Simulation summary

Measurements on Rb2S (Fm-3m) find a volume of 37.31 Å³/atom (diffraction). With RPBE, we obtain for anti-PbCl2-type Rb$_2$S a volume of 40 A^3/atom. With GGA-PBEsol, we obtain for SrSnO2 (R3m) a volume of 18 A^3/atom. With PBE+D3(BJ), we obtain for Sb$_2$Se$_3$ (No. 62) (+1.5% biaxial strain in the (100) plane) a longest center-to-vertex distance in the Sb coordination polyhedron of 3.162 Å and a lattice strain Δd/d$_0$ of the (100) planes of -1.281 %. With GGA-PBE, we obtain for WMoN2 (P-3m1) a calculated band gap of 0.0 eV. Calculations on TiSiO4 (Cmmm) (-2.25% biaxial strain in the (010) plane, other dimensions held) with PET-OMat-S (machine-learned potential) yield a wavenumber of the lowest-lying optical phonon at the Brillouin zone centre (negative if imaginary) of 126.3 cm^-1. Calculations on Rh$_3$Cr (No. 221) with LDA yield an electronic DOS in a window of about ±0.2 eV centered on the Fermi energy of 0.925 states/eV per atom, a Fermi-surface average of v$_F$ of 4.652 10⁵ m/s, a degree of spin polarisation around E$_F$ of 40.90 % and a maximum atom-resolved spin moment of 1.372 μ_B. With r²SCAN, we obtain for CoFeO$_2$ (No. 156) an electronic DOS in a window of about ±0.4 eV centered on the Fermi energy of 0.737 states/eV per atom, a degree of spin polarisation around E$_F$ of -97.85 % and a maximum atom-resolved spin moment of 3.802 μ_B. Calculations on ordered Sn$_{0.5}$Ge$_{0.5}$O$_2$ (No. 65) (+1% biaxial strain in the (001) plane) with GGA-PBEsol yield a wavenumber of the lowest-lying optical phonon at the Brillouin zone centre (negative if imaginary) of 122.5 cm^-1. Calculations on SnHf (No. 221) with GGA-PBEsol yield a crystallographic density D$_x$ of 11.53 g cm⁻³, an average nearest-neighbor distance ⟨d$_{NN}$⟩ of 3.029 Å, a unit cell dimension a of 3.498 Å and a shortest Sn nearest-neighbor distance of 3.029 Å. With HSE06@PBE, we obtain for ordered SnS$_{0.6}$Se$_{1.4}$ (No. 156) (-1.5% biaxial strain in the (0001) plane) a calculated band gap of 1.2 eV. With optB88-vdW, we obtain for ordered NiZnSb$_{0.5}$As$_{0.5}$ (No. 99) (-1.5% uniaxial strain along [001], other dimensions held) an electronic DOS in a window of about ±0.2 eV centered on the Fermi energy of 0.433 states/eV per atom. Calculations on Al$_2$Mo (No. 141) with PW91 (remark: doubtful: the average over energy may be far from the value at the Fermi level itself, and can even change the other way) yield an electronic DOS in a window of about ±0.4 eV centered on the Fermi energy of 0.787 states/eV per atom. With GGA-PBEsol, we obtain for Pb2HfTiO6 (Pmm2) (-1% biaxial strain in the (100) plane) a unit cell dimension a of 4.043 Å, a unit-cell parameter b of 7.856 Å, a cell length c of 4.137 Å, a crystallographic density D$_x$ of 9.310 g cm⁻³, an average nearest-neighbor distance ⟨d$_{NN}$⟩ of 2.039 Å and a shortest center-to-vertex distance in the Pb coordination polyhedron of 2.485 Å. With GGA-PBE, we obtain for Ni$_3$RuSi$_8$ (No. 123) a formation energy per atom of -0.4 eV atom⁻¹. In the lab, unstrained NiZn (tetragonal, P4/mmm) shows a = 2.751, c = 3.211 Å. Calculations on L10 NiZn (P4/mmm) (+3% biaxial strain in the (001) plane) with GGA-PBE yield a unit cell dimension a of 2.792 Å, a cell length c of 3.135 Å, a crystallographic density D$_x$ of 8.428 g cm⁻³, an average nearest-neighbor distance ⟨d$_{NN}$⟩ of 2.521 Å, a shortest center-to-vertex distance in the Ni coordination polyhedron of 2.521 Å and a longest center-to-vertex distance in the Ni coordination polyhedron of 2.792 Å. Calculations on ordered Si$_{0.5}$Ge$_{0.5}$C$_7$ (No. 44) with GGA-PBE yield a longest center-to-vertex distance in the C coordination polyhedron of 1.798 Å.